Simulation summary

formula  symmetry  case  theory  result  experiment
ordered MgS0.25Se0.5Te0.25  C222  under uniaxial strain of +1.6% in the [001] direction, other dimensions fixed  HSE12s  calculated smallest valence-to-conduction band gap at the same k-point 3.248 eV  -
Ne (neon)  P6_3/mmc  under 8 GPa  HSE06+D3  calculated smallest valence-to-conduction band gap at the same k-point 15.98 eV  Ne (solid, Fm-3m) at ambient pressure: band gap 21.6 eV
TeSe3O  P1  under uniaxial strain of +4.5% in the [010] direction, other dimensions fixed  HSE06  calculated smallest valence-to-conduction band gap at the same k-point 1.941 eV  -
PbMg5Se4Te2  P3m1  -  HSE06  calculated smallest valence-to-conduction band gap at the same k-point 2.234 eV; harmonic average of the effective mass of holes over crystal directions 0.522 m₀  -
Pb4SnSTe2Se2  C2/m  -  HSE06  calculated smallest valence-to-conduction band gap at the same k-point 0.683 eV  -
ordered K0.4Li0.6Br  C2/m  -  HSE06  calculated smallest valence-to-conduction band gap at the same k-point 5.741 eV  -
ordered Cd0.8Zn0.2S0.2Te0.8  Cm  -  HSE06  calculated smallest valence-to-conduction band gap at the same k-point 1.494 eV  -
InSeF  C2/m  -  r2SCAN  calculated smallest valence-to-conduction band gap at the same k-point 1.760 eV  -
SrRhO6Br  P312  -  MS2  calculated smallest valence-to-conduction band gap at the same k-point 1.208 eV  -
Ba2GeTe4  P21/m  -  HSE06  calculated smallest valence-to-conduction band gap at the same k-point 1.277 eV  -
CuTePSe  R3m  -  HSE06  calculated smallest valence-to-conduction band gap at the same k-point 0.293 eV  -
Sn4Pb2STe5  P3m1  -  Hartree-Fock  calculated smallest valence-to-conduction band gap at the same k-point 4.231 eV  -
Li2AgAsI6  R-3  -  PBE0  calculated smallest valence-to-conduction band gap at the same k-point 3.483 eV  -
In3Ga3NP4As  P1  biaxially strained by -1.5% in the (010) plane  r²SCAN0  calculated smallest valence-to-conduction band gap at the same k-point 1.940 eV  -
TlGaF6  R-3  biaxially strained by +1.5% in the (0001) plane  HSE06  calculated smallest valence-to-conduction band gap at the same k-point 4.914 eV; energy relative to the unstrained structure -0.107 meV/atom; mean in-plane stress σ∥ (positive = tensile) 0.357 GPa  -
zircon-type lutetium orthophosphate  I4_1/amd  -  DD-PBE0  calculated smallest valence-to-conduction band gap at the same k-point 9.244 eV; optical transition energy (median) 14.89 eV  optical gap 8.6 eV (host exciton creation energy)